DFT results

## L10 CoPt (P4/mmm)
DFT-PBEsol results
density of states within about 0.2 eV of the Fermi level: 1.098 states/eV per atom
mean Fermi velocity: 3.835 10⁵ m/s
spin polarisation near the Fermi level: -63.03 %
largest spin moment on one atom: 1.846 μB
lab value: ordered moment = 1.7 μB (for Co, on a powder)

## Ru2Ta2C3 (C2/m)
EV93 results
density of states within about 0.2 eV of the Fermi level: 0.358 states/eV per atom

## beta-dichromium nitride (P-31m), +2% strain applied along the [1-100] axis
r2SCAN-L results
density of states within about 0.2 eV of the Fermi level: 1.080 states/eV per atom
energy relative to the unstrained cell: 3.329 meV/atom
uniaxial stress, positive in tension: 6.307 GPa

## TaPtTe4 (P2/m)
rev-vdW-DF2 results
density of states within about 0.2 eV of the Fermi level: 0.621 states/eV per atom

## RuB (P-6m2)
SCAN results
density of states within about 0.2 eV of the Fermi level: 0.245 states/eV per atom
mean Fermi velocity: 7.269 10⁵ m/s

## CsLiIn4Bi2 (P3m1)
DFT-PBEsol results
density of states within about 0.2 eV of the Fermi level: 0.375 states/eV per atom

## MoP2 (molybdenum diphosphide) (Cmc21), at 3 gigapascals
rev-vdW-DF2 results
density of states within about 0.2 eV of the Fermi level: 0.169 states/eV per atom

## Pd6Mg2B (Fm-3m)
HSEsol results
density of states within about 0.2 eV of the Fermi level: 0.186 states/eV per atom

## HfTa (Pm-3m), biaxially strained by -0.75% in the (001) plane
DFT (LDA) results
density of states within about 0.2 eV of the Fermi level: 1.707 states/eV per atom
mean Fermi velocity: 4.666 10⁵ m/s
energy relative to the unstrained cell: 0.931 meV/atom
mean in-plane stress, positive in tension: -0.918 GPa

## CoIr4Zn (P4/mmm), with the lattice vectors of CoPt4Zn
DFT-HSE06 results
density of states within about 0.2 eV of the Fermi level: 0.518 states/eV per atom
spin polarisation near the Fermi level: -0.63 %
largest spin moment on one atom: 2.256 μB

## SrZnSi (P-6m2), with the lattice vectors of LaZnSi
HISS results
density of states within about 0.2 eV of the Fermi level: 0.182 states/eV per atom
mean Fermi velocity: 4.159 10⁵ m/s

## Sn2S3 (tin sesquisulfide) (C2/m)
DFT-PBEsol results
density of states within about 0.2 eV of the Fermi level: 0.442 states/eV per atom

## Mo2Se (P-3m1)
rev-vdW-DF2 results
density of states within about 0.2 eV of the Fermi level: 0.834 states/eV per atom

## AgZnIn2 (R-3m), biaxially strained by +2.4% in the (0001) plane
DFT-HSE06 results
remark: doubtful: the k-mesh, or the interpolation on it, may be too coarse
density of states within about 0.2 eV of the Fermi level: 0.292 states/eV per atom
mean Fermi velocity: 10.47 10⁵ m/s

## InY2Pd3 (P4/mmm)
OFR2 results
remark: doubtful: the k-mesh, or the interpolation on it, may be too coarse
density of states within about 0.2 eV of the Fermi level: 0.524 states/eV per atom

## PdPt3GeSi3 (R3m)
DFT-HSE06 results
density of states within about 0.2 eV of the Fermi level: 0.113 states/eV per atom

## Sr2ZrTaO6 (Fm-3m), with the lattice vectors of Ba2ZrTaO6
DFT-PBEsol results
density of states within about 0.2 eV of the Fermi level: 0.201 states/eV per atom
shear modulus (Hill average): 74.71 GPa
Young's modulus (Hill average): 192.5 GPa
elastic constant C11: 315.5 GPa
elastic constant C12: 69.31 GPa
elastic constant C44: 52.84 GPa

## HfWSe4 (P2/m), biaxially strained by +0.75% in the (001) plane
rVV10 results
density of states within about 0.2 eV of the Fermi level: 0.585 states/eV per atom
energy relative to the unstrained cell: 1.042 meV/atom
mean in-plane stress, positive in tension: 0.921 GPa

## Ru2B3 (P63/mmc), at 10 gigapascals
DFT (LDA) results
density of states within about 0.2 eV of the Fermi level: 0.196 states/eV per atom

## CrB-type vanadium monoboride (Cmcm), -2.25% strain applied along the [100] axis
DFT-r2SCAN results
density of states within about 0.2 eV of the Fermi level: 0.287 states/eV per atom
mean Fermi velocity: 4.295 10⁵ m/s
energy relative to the unstrained cell: 7.112 meV/atom
uniaxial stress, positive in tension: -11.30 GPa

## HfAlN (P4/nmm)
DFT-r2SCAN results
density of states within about 0.2 eV of the Fermi level: 0.287 states/eV per atom
shear modulus (Hill average): 95.65 GPa
Young's modulus (Hill average): 236.3 GPa
elastic constant C11: 349.6 GPa
elastic constant C12: 147.4 GPa
elastic constant C13: 87.69 GPa

## HfZrB2 (P4/mmm), with the lattice vectors of HfZrC2
DFT-PBEsol results
density of states within about 0.2 eV of the Fermi level: 0.501 states/eV per atom
mean Fermi velocity: 7.058 10⁵ m/s

## LaTiAl2O6 (P4/mmm), with the lattice vectors of LaYAl2O6
r2SCAN+rVV10 results
density of states within about 0.2 eV of the Fermi level: 0.139 states/eV per atom
spin polarisation near the Fermi level: 100 %
largest spin moment on one atom: 1.074 μB

## PdInSn4 (P4/mmm)
DFT-HSE06 results
density of states within about 0.2 eV of the Fermi level: 0.339 states/eV per atom
elastic constant C11: 81.38 GPa
elastic constant C12: 57.31 GPa
elastic constant C13: 46.04 GPa
elastic constant C33: 88.40 GPa
elastic constant C44: -15.53 GPa

## Fe6In2SnSb (P-6m2), on the lattice of Pd6In2SnSb
GAM results
density of states within about 0.2 eV of the Fermi level: 0.950 states/eV per atom
spin polarisation near the Fermi level: -65.76 %
largest spin moment on one atom: 2.989 μB

## Os2Ir (C2/m), with the lattice vectors of Fe2Ir
DFT-r2SCAN results
remark: doubtful: a control may not isolate what it is meant to, or may not be quite as described
density of states within about 0.2 eV of the Fermi level: 0.701 states/eV per atom

## D019 WIr3
DFT-r2SCAN results
remark: doubtful
density of states within about 0.2 eV of the Fermi level: 0.596 states/eV per atom

## CoIrAgCu (Pmm2)
rMS-RPBEl results
density of states within about 0.2 eV of the Fermi level: 0.747 states/eV per atom
mean Fermi velocity: 3.836 10⁵ m/s
spin polarisation near the Fermi level: -20.62 %
largest spin moment on one atom: 1.933 μB

## NbMoPt6 (P4/mmm), -1.5% biaxial strain in the (001) plane, other dimensions held
DFT-PBEsol results
density of states within about 0.2 eV of the Fermi level: 1.012 states/eV per atom
spin polarisation near the Fermi level: 28.65 %
largest spin moment on one atom: 1.345 μB
energy relative to the unstrained cell: 14.27 meV/atom
mean in-plane stress, positive in tension: -10.00 GPa

## Na2CuSbS4 (Amm2), +3% biaxial strain in the (001) plane, other dimensions held
DFT-PBEsol results
remark: doubtful
density of states within about 0.2 eV of the Fermi level: 0.728 states/eV per atom
energy relative to the unstrained cell: 9.714 meV/atom

## ScPt2Zn2 (P4/mmm)
optB88-vdW+U results
density of states within about 0.2 eV of the Fermi level: 0.544 states/eV per atom

## Pd5CuP (P4/mmm)
HSE12s results
density of states within about 0.2 eV of the Fermi level: 0.276 states/eV per atom